Calculated properties

formula & symmetry & method & remark & enthalpy of formation [eV per atom] & observed \\
\hline
Fe$_2$CoRu$_5$Ga$_8$ & I4/mmm & MACE-MPA-0 (machine-learned potential) & - & -0.24 & - \\
Hf$_3$W$_3$C$_4$Si$_2$ & P3m1 & AM05 & doubtful: it includes the strain energy of another functional's geometry & -0.43 & - \\
monazite-type BiPO4 & P21/c & DFT (PBEsol) & - & -2.01 & formation enthalpy = -1173 kJ/mol (monoclinic) \\
MgRuCoSi & F$\bar{4}$3m & r²SCAN+rVV10 & doubtful: it includes the strain energy of another functional's geometry & -0.30 & - \\
CaPb$_2$O$_5$ & P$\bar{1}$ & DFT (PBEsol) & - & -1.48 & - \\
Rb$_2$MgCl$_2$Br$_2$ & I4/mmm & r2SCAN meta-GGA & - & -2.14 & - \\
NiCo2Ge2 & P-6m2 & MACE-MPA-0 (machine-learned potential) & not the ground state & -0.15 & - \\
TaV$_3$Pt$_4$ & Fmm2 & r2SCAN meta-GGA & - & -0.62 & - \\
LaBi2Sb2 & Cmcm & PET-OMat-S (machine-learned potential) & - & -0.44 & - \\
Cd$_2$Hg$_8$Se$_3$S$_5$Te$_2$ & C2 & r²SCAN+D3(BJ)-ATM & doubtful: it includes the strain energy of another functional's geometry & -0.33 & - \\
CaHgBr$_2$ & R$\bar{3}$m & HSE06 hybrid DFT & - & -1.68 & - \\
MoB & I41/amd & SevenNet-l3i5 (machine-learned potential) & - & -0.53 & formation enthalpy = -104 kJ/mol, or -0.538 eV per atom (at 298 K) \\
NiTa2O6 & P42/mnm & WC & doubtful: it includes the strain energy of another functional's geometry & -2.50 & - \\
NbTe$_3$ & P2$_1$/m & DFT-LDA & doubtful: it includes the strain energy of another functional's geometry & -0.33 & - \\
BeSb$_2$ & C2/c & DFT (PBEsol) & - & 0.08 & - \\
Zr$_2$TaSi$_2$ & P4/mbm & DFT-LDA & - & -0.91 & - \\
K$_2$RbTlCd$_2$Si$_2$S$_8$ & P222 & SevenNet-l3i5+D3(BJ) (machine-learned potential) & - & -0.99 & - \\
MgAs$_2$ & Cmce & DFT (PBEsol) & - & -0.28 & - \\
SrAg$_5$Se$_4$ & Immm & PET-OMat-S (machine-learned potential) & - & -0.43 & - \\
Sc$_2$Ni$_2$Si & Immm & DFT-LDA & doubtful: it includes the strain energy of another functional's geometry & -0.76 & - \\
MgHg$_2$SeTe$_2$ & Cm & LAK & doubtful: it includes the strain energy of another functional's geometry & -0.36 & - \\
AuCu$_2$InSn$_4$ & P$\bar{3}$m1 & PET-OMAD-S (machine-learned potential) & - & -0.06 & - \\
NiB$_4$ & R$\bar{3}$m & PET-OMat-S (machine-learned potential) & - & 0.01 & - \\
RbGaF$_3$ & P$\bar{1}$ & DFT-LDA & doubtful: it includes the strain energy of another functional's geometry & -2.69 & - \\